DFT results

Task: estimate the GGA-PBEsol result for Al₃AsGaN₂Sb (space group Pmm2, No. 25).
Answer: atomic volume 17.7 Å^3/atom

Task: estimate the PET-OMat-S+D3(BJ) (machine-learned potential) result for CuAgB2S4 (space group I-4) (+2.4% biaxial strain in the (100) plane).
Answer: atomic volume 15.1 Å^3/atom

Task: estimate the PET-MAD-S 1.6 (machine-learned potential) result for Ta2P3 (space group P-6m2).
Answer: atomic volume 16.8 Å^3/atom

Q: What does SOGGA give for BaSbSr (space group P4/nmm, No. 129)?
A: The atomic volume is 38.3 Å^3/atom.

Task: estimate the rVV10 result for ordered In₀.₅Ga₀.₅S₀.₇₅Se₀.₂₅ (space group Cm, No. 8).
Answer: atomic volume 25.7 Å^3/atom

Q: What does PET-OMat-S (machine-learned potential) give for ordered Rb₀.₅Na₀.₅LiSe (space group P4mm, No. 99)?
A: The atomic volume is 25.4 Å^3/atom.

Q: What does PET-MAD-S 1.6 (machine-learned potential) give for AlKO₄Si (space group I4̄, No. 82)?
A: The atomic volume is 15.3 Å^3/atom.
Measurements on AlKO4Si (P63) find a volume of 14.32 Å³/atom (diffraction).

Task: estimate the LDA result for L12 TiAl3 (space group Pm-3m) (+0.5% uniaxial strain along [110]).
Answer: atomic volume 15.0 Å^3/atom

Task: estimate the HSE result for AlFeGa (space group Fdd2, No. 43).
Answer: atomic volume 12.5 Å^3/atom

Q: What does PET-MAD-S 1.6 (machine-learned potential) give for Cu₄Ru (space group I4/mmm, No. 139)?
A: The atomic volume is 12.0 Å^3/atom.

Task: estimate the GGA-PBEsol result for ordered In₀.₅Ga₀.₅P₀.₅As₀.₅ (space group P3m1, No. 156) (+0.8% (101̄0) biaxial strain).
Answer: atomic volume 24.3 Å^3/atom

Q: What does r²SCAN give for Ge₂Rh₂Sc (space group I4/mmm, No. 139)?
A: The atomic volume is 16.6 Å^3/atom.

Q: What does optB86b-vdW give for ScZn2Si (space group P4/mmm)?
A: The atomic volume is 15.8 Å^3/atom.

Task: estimate the PET-OMat-S (machine-learned potential) result for Cu₄InLa (space group F4̄3m, No. 216) (+1% (001) biaxial strain).
Answer: atomic volume 17.1 Å^3/atom

Q: What does HSE12+SOC give for AgF₆KZr (space group P312, No. 149)?
A: The atomic volume is 19.2 Å^3/atom.

Q: What does r²SCAN give for CdSe₄SnZn (space group I4̄, No. 82)?
A: The atomic volume is 27.5 Å^3/atom.